Ge2Si3 (space group C2/m) was studied in PBEsol, where its volume equals 21.2 Å³/atom.

Hf2Ti2NbN5 (space group R3m, No. 160) was studied in LDA, where its volume equals 10.2 Å³/atom.

Within PBE, kesterite Cu2ZnSnSe4 (space group I-4, No. 82) (under 0.5 GPa pressure) is found to have a volume of 23.8 Å³/atom. Experimentally, Cu2ZnSnSe4 (I-42m) at ambient pressure has a volume of 22.93 Å³/atom (diffraction).

Within SevenNet-l3i5 (machine-learned potential), GaAlO3 (space group R32) (R32 order with 12% unlike pairs) is found to have a volume of 9.4 Å³/atom.

SiAl7 (space group P4/mmm, No. 123) was studied in PBEsol, where its volume equals 15.9 Å³/atom.

Within PBE, 2H-ZnS (+2% biaxial strain parallel to (0001)) is found to have a volume of 20.7 Å³/atom. Experimentally, unstrained ZnS (P63mc) has a volume of 19.81 Å³/atom (diffraction).

Within PBEsol, ZrTaNb4N6 (space group C2/m, No. 12) (under 7.5 GPa pressure) is found to have a volume of 10.5 Å³/atom.

Within SevenNet-0 (machine-learned potential), ordered Cd2Ge0.5Si0.5O4 (space group I-4, No. 82) is found to have a volume of 14.8 Å³/atom.

Sc2In2Al3N7 (space group R3m, No. 160) was studied in CHGNet 0.3.0 (machine-learned potential), where its volume equals 10.6 Å³/atom.

Hf2Zr2C3N (space group R-3m, No. 166) (-1.2% biaxial strain parallel to (0001)) was studied in PBEsol, where its volume equals 12.1 Å³/atom.

Within PBEsol, InAlO3 (space group R32, No. 155) (+2.25% axial strain in the [0001] direction) is found to have a volume of 10.7 Å³/atom.

corundum-type In2O3 (-1% biaxial strain parallel to (0001)) was studied in PBE, where its volume equals 13.1 Å³/atom. Experimentally, unstrained In2O3 (R-3c) has a volume of 12.61 Å³/atom (diffraction).